DFT results

Task: estimate the PBE0 result for CaO₆V₂ [C2/m, #12].
Answer: calculated band gap 5.08 eV

Q: What does PBE+D3 give for AlGa₂P₃ [Cc, #9]?
A: The calculated smallest direct gap is 1.985 eV.

Task: estimate the PBE result for MnFePd [I4mm] (+1.2% shear strain between [001] and [100]).
Answer: density of states within about 0.4 eV of the Fermi level 1.152 states/eV per atom, energy relative to the unstrained cell 0.601 meV/atom and shear stress 1.196 GPa

Q: What does SevenNet-l3i5 (machine-learned potential) give for CHfNW [P3m1, #156]?
A: The formation energy is -0.70 eV per atom.

Q: What does SevenNet-0 (machine-learned potential) give for N₂OSiTi [Cm, #8] (remark: without LO-TO splitting)?
A: The highest zone-center phonon frequency is 997 cm⁻¹.

Task: estimate the GW (G0W0@PBE) result for NaNbO₃ [R3m, #160] (+1.6% uniaxial strain parallel to [0001]).
Answer: calculated band gap 4.06 eV
In experiments on unstrained NaNbO3 (perovskite, Pbcm), the band gap is 3.3 eV.

Task: estimate the LAK result for Hf₂O₉SnSr₃ [P4/mmm, #123] (P = 2.5 GPa).
Answer: hole mass (harmonic mean over directions) 1.345 m_e

Q: What does GFN1-xTB (tight binding) give for Mo₃NbS₄Se₄ [P3m1, #156]?
A: The bulk modulus is 51 GPa.

Task: estimate the PET-OMat-S (machine-learned potential) result for rhodochrosite (CMnO₃) [R3̄c, #167] (ε_biax = -2% in the (0001) plane).
Answer: volume 10.6 Å³ per atom
When unstrained CMnO3 (R-3c) is measured, the volume is 10.29 Å³/atom (295 K, diffraction).

Q: What does MACE-MPA-0 (machine-learned potential) give for ordered Cd₀.₅Mg₀.₅S₀.₅Se₀.₅ [Pmm2, #25]?
A: The volume is 26.7 Å³ per atom.

Q: What does r2SCAN give for CNTh [C2/m, #12] (ε_biax = -1% in the (100) plane)?
A: The energy relative to the unstrained cell is 0.894 meV/atom and the mean in-plane stress, positive in tension is -1.036 GPa.

Q: What does r2SCAN give for berlinite AlO₄P (P = 20 GPa)?
A: The calculated band gap is 7.00 eV.
When AlO4P (phase not stated) at ambient pressure is measured, the optical gap is 8.1 eV.